When ordered MgSn0.25Ge0.25Si0.5O3 (P1) is calculated with SevenNet-l3i5 (machine-learned potential), the V/N is 12.3 Å³/atom.
We ran PBEsol on layered perovskite SRO214 (I4/mmm) and found that its V/N is 13.3 Å³/atom. Experimentally, it has a volume of 13.56 Å³/atom (diffraction).
When anhydrous magnesium chloride (MgCl2) (P42/mnm) (-2% biaxial strain in the (001) plane) is calculated with MACE-MPA-0 (machine-learned potential), the V/N is 22.0 Å³/atom. When unstrained MgCl2 (P-3m1) is measured, the volume is 22.68 Å³/atom (diffraction).
We ran MACE-MPA-0 (machine-learned potential) on La2RuAlO6 (I4/m) (+1.5% biaxial strain in the (001) plane) and found that its V/N is 12.2 Å³/atom.
We ran vdW-DF2 on fcc Ir (Fm-3m) and found that its V/N is 15.7 Å³/atom. When it is measured, the volume is 14.15 Å³/atom (diffraction).
We ran PET-OMat-S (machine-learned potential) on KO3Pd2 (R-3m) (-1% biaxial strain in the (0001) plane) and found that its V/N is 17.1 Å³/atom. Experiment gives unstrained KO3Pd2 (R-3m) a volume of 16.66 Å³/atom (293 K, diffraction).
We ran PBEsol on CaCo2O4 (Cmcm) and found that its V/N is 9.4 Å³/atom.
We ran PBEsol on ordered In0.5Al0.5P0.25As0.75 (Pmm2) and found that its V/N is 24.7 Å³/atom.
When Al7Co3Ti6 (Pmm2) (at 10 GPa) is calculated with EAM (force field), the V/N is 14.8 Å³/atom.
When AlGa2N4Y (R3m) is calculated with r2SCAN, the V/N is 10.4 Å³/atom.
When ordered CdS0.6Se0.2Te0.2 (Imm2) (at 4 GPa) is calculated with Stillinger-Weber (force field), the V/N is 25.4 Å³/atom.
We ran PBE on AlCoRuTa (P4mm) and found that its V/N is 14.1 Å³/atom.
When Hg2S3Sn (P-3m1) is calculated with PBEsol, the V/N is 21.1 Å³/atom.
When Si4TiW (Amm2) is calculated with PET-OMat-S (machine-learned potential), the V/N is 14.2 Å³/atom.
We ran PET-OMAD-S+D3(BJ) (machine-learned potential) on ordered AlSb0.25As0.75 (P-43m) (-0.75% biaxial strain in the (001) plane) and found that its V/N is 23.5 Å³/atom.
We ran PBEsol on ordered LiGa0.5Al0.5O2 (C2/m) and found that its V/N is 8.5 Å³/atom.